crystal; symmetry; method; volume [Å³ per atom]; experiment
RbBaTaNb4O9; P4mm; r²SCAN; 13.2; -
Y3AlO6; P2_1/c; r²SCAN; 12.1; -
Na8Bi3Nb4SbO24; R3; r²SCAN; 13.4; -
CaZnS2; Pna2_1; r²SCAN; 21.2; -
K2Pb2O3; I2_13; r²SCAN; 21.5; volume 21.31 Å³/atom (diffraction)
ordered K0.5Na1.5Pb2TeSe2; R-3m; r2SCAN+rVV10; 30.1; -
gallium tantalate (GaTaO4); I4_1md; r²SCAN; 10.9; -
CdSiTe3; C2/m; r2SCAN+rVV10; 34.6; -
Li11Mg2N5; P63/mmc; r²SCAN; 9.1; -
GaWTe3; P3; r2SCAN+D4; 28.8; -
BaAg2TiS4; I222; r²SCAN; 24.1; -
CaFe3Co2; P6/mmm; r²SCAN; 14.8; -
Hf5Ti17Sb2O48; P1; HSE06; 10.8; -
BaReO3; Pm-3m; r²SCAN; 13.2; -
CsNa3C24; P-6m2; r²SCAN; 14.0; -
BiFeCl4; P4/nnc; r²SCAN; 28.9; -
Sr2BN2Br; R-3m; r²SCAN; 21.7; -
LaAsP4; P2_1/m; r²SCAN; 23.1; -
V11S20; C2/m; r²SCAN; 22.8; -
RbHgI3; P4/mmm; r2SCAN+rVV10; 39.1; -
scandium carbodiimide (Sc2(CN2)3); Pm; r²SCAN; 15.1; -
Mn2FeAu2; I4/mmm; r²SCAN; 15.7; -
Mg(CN)2; P-43m; r²SCAN; 23.8; -
calcium indium sulfide (CaIn2S4); Cccm; r2SCAN+rVV10; 23.9; CaIn2S4 (Fd-3m): volume 22.33 Å³/atom (diffraction)